When Au₄S₄IBr₃ (P1, triclinic) is calculated with HSE06+D3(BJ), the transverse elastic wave velocity in the polycrystal is 1.514 km/s and the Debye temperature from elastic constants is 171.9 K.
We ran PBEsol on CoNi2Ga (P4/mmm) (on the lattice of PtNi2Ga) (remark: without LO-TO splitting) and found that its top zone-centre optical mode is 216 cm^-1.
When CdIn₂PbO₆ (R3, rhombohedral) is calculated with HSE06, the calculated minimum direct band gap is 1.659 eV.
When Na₂Ga₂OSe₃ (C2, monoclinic) is calculated with HSE06, the min. optical phonon freq. at Γ (imag. as negative) is 63.56 cm^-1.
We ran r2SCAN on HgZnC4N4S4 (I-4) and found that its atomic volume is 20.3 Å3/atom. Experimentally, it has a volume of 19.51 Å³/atom (293 K, diffraction).
We ran vdW-DF-cx on Ta₂Ti₂GeSi (P4mm, tetragonal) (constrained to the Zr₂Ti₂GeSi lattice) and found that its density of states within about 0.2 eV of the Fermi energy is 0.733 states/eV per atom.
We ran r2SCAN on Nb3V2Cr (Cmmm) and found that its unit-cell edge length a is 4.282 Å, its cell length b is 13.70 Å, its c is 3.145 Å, its theoretical density is 7.788 g/cc, its mean nearest-neighbour distance is 2.658 Å and its shortest Nb–neighbor distance in the first coordination shell is 2.657 Å.
We ran HSE06 on orthorhombic magnesium silicon nitride (Pna2₁, orthorhombic) and found that its calculated energy band gap is 5.53 eV. In experiments on it, the band gap is 5.6 eV (wurtzite-type superstructure, orthorhombic, powder, X-ray absorption and emission spectroscopy).